At the r²SCAN+rVV10 level, LaInTe (P4/nmm) (no spin) shows a formation energy of -1.24 eV per atom. According to r2SCAN, La6ThUO8Te5 (I4mm) (remark: the magnetic order is undecided) has a net magnetic moment of 0.10 μB per atom. At the a learned potential, on slabs that it relaxed and DFT didn't level, Mn4SiBi2 (I4/mcm) shows a mean surface energy of the equilibrium shape, from slabs that a learned potential relaxed and DFT didn't of 0.85 J/m², a share of the equilibrium shape on its main form of face, from slabs that a learned potential relaxed and DFT didn't of 46 %, a flatness of the equilibrium shape, from slabs that a learned potential relaxed and DFT didn't of 1, an elongation of the equilibrium shape, from slabs that a learned potential relaxed and DFT didn't of 1.24 and a sphericity of the equilibrium shape, from slabs that a learned potential relaxed and DFT didn't of 0.93. At the DD-r²SCANH with spin-orbit coupling level, BaSr2Ca2Si2N6 (C2/c) shows a calculated band gap of 3.40 eV. At the r2SCAN level, the cobalt ruthenium aluminum silicide CoRuAlSi (P4mm) shows a shear modulus of 132 GPa and a Young's modulus of 332 GPa. According to the study of a defect (r²SCAN+rVV10, along one configuration coordinate), Cd on In's site in In2Ga7Te9 (C2/m) has a room-temperature width of the acceptor's emission band of 0.21 eV and a defect's Huang-Rhys factor of 7.2. According to r2SCAN, the zirconium vanadium oxide ZrV2O4 (P3121) has a bulk modulus of 181 GPa. At the HSE06+D3 level, the cesium lithium copper telluride Cs3Li2CuTe3 (Pmmn) shows a volume of 30.9 Å³ per atom. At the PBEsol level, Cs2Ir2PtGe3 (Cmcm) shows a shear modulus of 19 GPa and a Young's modulus of 48 GPa. According to HSE06, NaSrCaSiO4F (P21/c) has a calculated least direct gap of 5.98 eV. According to r2SCAN, a neutral Ni vacancy in TiNiPt2 (P4/mmm) has a change of the net moment by a vacancy of 0.00 μB. At the HSE06 with spin-orbit coupling where it matters, averaged at 300 K, over all directions level, MgZnBe3Se3S2 (Cmc21) (carriers: holes) shows a mean hole mass in HSE06 of 0.64 mₑ. According to r2SCAN, the (012) surface of tungsten nickel osmium boride W2NiOsB2 (Pmn21) (ISPIN = 1) has a surface energy of 3.14 J/m². According to r2SCAN, Na4SiO4 (P-421c) has a formation energy of -2.23 eV per atom. When Na4SiO4 (monoclinic) is measured, the formation enthalpy is -2106 kJ/mol (298 K). At the r²SCAN+rVV10 level, CsAgHfTeSe2 (Cmcm) shows a bulk modulus of 33 GPa. According to r²SCAN+rVV10, BiZn7O3F13 (P21/m) has a volume of 11.7 Å³ per atom. According to r2SCAN, KPO3 (potassium metaphosphate) (P213) has a shear modulus of 11 GPa and a Young's modulus of 29 GPa. At the HSE06+D3 level, the magnesium ruthenium iodide Mg3RuI8 (R-3m) shows a calculated band gap of 2.59 eV. According to PBEsol, the (111) surface of titanium vanadium iridium oxide Ti3VIr2O (Fd-3m) has a surface energy of 2.51 J/m². At the HSE06 level, the copper magnesium nickel oxide CuMg8Ni15O24 (Cm) shows a formation energy of -1.89 eV per atom. At the r2SCAN level, interstitial hydrogen (H_i) in Pt-Ag-Sn compound Pt3AgSn4 (P-3m1) shows a binding energy of one added H atom of -0.46 eV, a volume that one added H atom takes up of 4.2 Å³ and a change of the cell's net moment with one H atom added of 0.00 μB. At the r²SCAN+rVV10 level, beta-SnS (Cmcm) shows a formation energy of -0.50 eV per atom. Experiment gives SnS (Pnma) a formation enthalpy of -100 kJ/mol (298 K). According to r2SCAN, cubic Heusler Ni2MnGa has a formation energy of -0.38 eV per atom. In experiments on it, the formation enthalpy is -119.2 kJ/mol (298 K, direct reaction calorimetry). According to r²SCAN+rVV10, PdMo13S26 (R3) has a shear modulus of 32 GPa and a Young's modulus of 81 GPa. At the r2SCAN level, the tantalum vanadium sulfide Ta5V16S40 (P2/m) shows a density of 4.31 g/cm³, an energy above competing phases of 13 meV/atom, a cohesive energy of 4.93 eV/atom and a states at Fermi level of 0.20 per eV per atom. At the an estimate of Ce³⁺'s light (r²SCAN+U ΔSCF and a learned potential's force constants, scaled to measurement) level, the rubidium calcium magnesium hydride Rb2CaMgH6 (P4/mmm) shows an estimated energy of Ce³⁺'s 5d-4f emission of 1.93 eV. According to r2SCAN, ordered Hf1.5Ti0.5O3 (Cmm2) has a density of 10.64 g/cm³, a cohesive energy of 7.36 eV/atom and a states at Fermi level of 0.034 per eV per atom. At the r²SCAN+U level, a neutral oxygen vacancy (VO) in LiNiO2 (lithium nickel oxide) (C2/m) (O-rich conditions) shows a formation energy of 2.30 eV. According to r²SCAN+rVV10, the zinc zirconium selenide Zn26ZrSe27 (F-43m) (remark: the magnetic order is undecided) has a net magnetic moment of 0.04 μB per atom. According to r2SCAN, Cu8Ni4Fe3AlS16 (P-4) has an energy above competing phases of 31 meV/atom, a cohesive energy of 4.07 eV/atom and a states at Fermi level of 0.48 per eV per atom. At the r²SCAN+rVV10 level, CuBe4BTe6 (C222) shows a shear modulus of 44 GPa and a Young's modulus of 108 GPa. At the r2SCAN level, the (113) surface of Hf-Pt-Al compound HfPt5Al (P4/mmm) shows a surface energy of 2.07 J/m².